Simulation summary

formula & space group & system & functional & result & lab value \\
\hline
hcp Sc & P63/mmc & - & r2SCAN+rVV10 & DOS within ~0.4 eV of EF 1.667 states/eV per atom & - \\
fcc Au & - & - & r²SCAN & DOS within ~0.4 eV of EF 0.309 states/eV per atom; direction-averaged Drude plasma frequency 8.976 eV; direction-averaged resistivity scaling figure of merit (ρ0λ) 8.699 10⁻¹⁶ Ω m² & plasma energy = 9 eV (approximate, Drude plasma energy) \\
W2NbZrN4 & Pmm2 & neutral V_N (next to 2 Nb, 3 W and 1 Zr), 32 atoms per supercell & GGA-PBEsol & DOS within ~0.4 eV of EF 0.301 states/eV per atom & - \\
L10 CoPt & P4/mmm & - & GGA-PBE & DOS within ~0.4 eV of EF 1.138 states/eV per atom; spin polarization around the Fermi energy -58.38 %; highest spin magnetic moment among all atomic sites 1.911 Bohr magnetons & ordered moment = 1.7 μB (for Co, on a powder) \\
Co3NiGeSi3 & R3 & neutral Ge vacancy, 32-atom cell & SCAN & DOS within ~0.4 eV of EF 0.352 states/eV per atom & - \\
RuIrO4 & Cmmm & N substituting for O (next to 2 Ir and 1 Ru), under -1.5% of biaxial strain in the (100) plane ({110} on the underlying tetragonal axes), 1 in 16 & r²SCAN & DOS within ~0.4 eV of EF 0.438 states/eV per atom & - \\
W2Zr2C3 & R3m & vanadium-on-tungsten substitution (site 1 of 2), 1 of 8 replaced & r²SCAN & DOS within ~0.4 eV of EF 0.369 states/eV per atom & - \\
SnSi4GeC4 & Cm & - & GGA-PBE & DOS within ~0.4 eV of EF 0.099 states/eV per atom; mixing energy relative to SnSi4Ge5 and SnSi4C5 in the Cm structure 194.1 meV/atom & - \\